{"formula": "LaZr5Al4", "sg": "P4/mmm", "xc": "PBEsol", "volume [Å³/atom]": 20.2}
{"formula": "Rb2NbSeI2Br3", "sg": "Fmm2, #42", "xc": "HISS", "remark": "doubtful", "mean electron mass [m_e]": 1.31}
{"formula": "silicon dioxide (SiO2)", "sg": "I-42d, #122", "case": "+3% strain applied along the [110] axis", "experiment": "unstrained SiO2 (P3121): volume = 12.58 Å³/atom (diffraction)", "xc": "SCAN+rVV10", "volume [Å³/atom]": 15.1}
{"formula": "Be6S5O", "sg": "P31m", "xc": "rVV10", "mean electron mass [m_e]": 0.52}
{"formula": "intermetallic Y2Pt3CuAl2", "sg": "P3m1, #156", "xc": "N12-SX", "theoretical band gap [eV]": 0.00}
{"formula": "beta-vanadium(V) oxide", "sg": "P2_1/m, #11", "experiment": "V2O5 (Pmmn): band gap = 2.34 eV", "xc": "PBEsol+DMFT", "theoretical band gap [eV]": 2.38}
{"formula": "cesium potassium sulfide CsKS", "sg": "R-3m, #166", "xc": "HSE06", "theoretical smallest direct gap [eV]": 3.251, "hole mass (harmonic mean over directions) [m_e]": 3.219}
{"formula": "magnesium zinc selenide MgZn3Se4", "sg": "P3m1, #156", "case": "using the MgZn3S4 cell parameters", "xc": "evGW0@r2SCAN", "theoretical smallest direct gap [eV]": 3.731}
{"formula": "bromine chloride (BrCl)", "sg": "Cmcm, #63", "case": "+1% (100) biaxial strain, out-of-plane dimension fixed", "xc": "r2SCAN+D3(BJ)", "remark": "doubtful: it relaxed to a cell whose proportions differ from the given one's by over 8%", "lowest optical phonon at the zone centre (negative if imaginary) [cm⁻¹]": 14.01}
{"formula": "intermetallic Y2Ir2In", "sg": "Immm, #71", "xc": "LDA", "density of states within about 0.2 eV of the Fermi level [states/eV per atom]": 0.643}
{"formula": "barium iridium platinum oxide Ba2IrPtO6", "sg": "Fm-3m, #225", "xc": "PBEsol+U", "remark": "not the ground state; doubtful: a missing or small moment may come from starting with too little spin, or none", "largest spin moment on one atom [μB]": 0.000}
{"formula": "intermetallic TaTi3", "sg": "I4/mmm, #139", "xc": "TM", "energy of formation [eV/atom]": 0.10}
{"formula": "intermetallic MnRuNiAl", "sg": "F-43m, #216", "xc": "PBEsol", "remark": "without LO-TO splitting", "top optical phonon [cm-1]": 330}
{"formula": "Be2CdPbSe4", "sg": "I-4", "xc": "HSE06", "remark": "without LO-TO splitting", "top optical phonon [cm-1]": 468}
{"formula": "triclinic CaGe2O5", "case": "+2% isotropic strain within the (100) plane", "xc": "rigid-ion Morse (force field)", "remark": "without LO-TO splitting", "top optical phonon [cm-1]": 932}
{"formula": "NiCu", "sg": "I41/amd", "xc": "r2SCAN", "energy of formation [eV/atom]": 0.07}
{"formula": "NiSn2", "sg": "I4/mcm", "xc": "optB88-vdW", "theoretical band gap [eV]": 0.00}
{"formula": "HfZr3C2N2", "sg": "Cmmm, #65", "xc": "PET-OMAD-S (machine-learned potential)", "energy of formation [eV/atom]": -1.53}
{"formula": "intermetallic TaPt2Cu", "sg": "I4/mmm, #139", "xc": "PBEsol", "elastic constant C13 [GPa]": 204.6, "elastic constant C33 [GPa]": 415.6, "elastic constant C44 [GPa]": 118.7, "Drude plasma energy (mean over directions) [eV]": 2.978, "Drude plasma energy (in the basal plane) [eV]": 2.814, "Drude plasma energy (along c) [eV]": 3.283}
{"formula": "YRhAgZn", "sg": "F-43m", "xc": "r2SCAN", "energy of formation [eV/atom]": -0.38}
{"formula": "In2Al3N5", "sg": "R-3m", "case": "-1% uniaxial strain along [11-20]", "xc": "r2SCAN", "remark": "without LO-TO splitting", "top optical phonon [cm-1]": 753}
{"formula": "La2PTe", "sg": "R-3m, #166", "xc": "PBEsol", "bulk modulus [GPa]": 69}
{"formula": "intermetallic La2CoRh2Ni", "sg": "C2/m, #12", "xc": "HSE06", "volume [Å³/atom]": 17.1}
{"formula": "TaV2N3", "sg": "P31m", "xc": "r2SCAN", "volume [Å³/atom]": 11.4}
{"formula": "intermetallic HfTaCu", "sg": "I4mm, #107", "xc": "r2SCAN", "resistivity times mean free path, ρλ (in the basal plane) [10⁻¹⁶ Ω m²]": 8.593, "resistivity times mean free path, ρλ (along c) [10⁻¹⁶ Ω m²]": 10.66}
{"formula": "intermetallic Co5Pd", "sg": "P-3m1, #164", "case": "under 15 GPa pressure", "xc": "LAK", "density of states within about 0.2 eV of the Fermi level [states/eV per atom]": 0.660, "spin polarisation near the Fermi level [%]": -63.17, "largest spin moment on one atom [μB]": 1.977}
{"formula": "tripotassium vanadate (K3VO4)", "sg": "I-42m, #121", "case": "-1% isotropic strain within the (001) plane", "xc": "PBEsol", "remark": "without LO-TO splitting", "top optical phonon [cm-1]": 817}
{"formula": "gallium aluminum phosphide GaAlP2", "sg": "P-4m2, #115", "xc": "mBEEF", "volume [Å³/atom]": 20.4}
{"formula": "In4Al2AsBi5", "sg": "P3m1, #156", "case": "using the In4Al2AsSb5 cell parameters", "xc": "PBEsol", "remark": "without LO-TO splitting", "top optical phonon [cm-1]": 299}
{"formula": "InAlPAs", "sg": "Pmm2, #25", "case": "using the InGaPAs cell parameters", "xc": "PBEsol", "lowest optical phonon at the zone centre (negative if imaginary) [cm⁻¹]": 44.87}
{"formula": "intermetallic TaWRu", "sg": "Amm2, #38", "xc": "r2SCAN+SOC", "theoretical band gap [eV]": 0.00}
{"formula": "intermetallic Nb6Pt3CuNi2", "sg": "C2/m, #12", "case": "under 5 GPa pressure", "xc": "LDA", "density of states within about 0.4 eV of the Fermi level [states/eV per atom]": 0.686}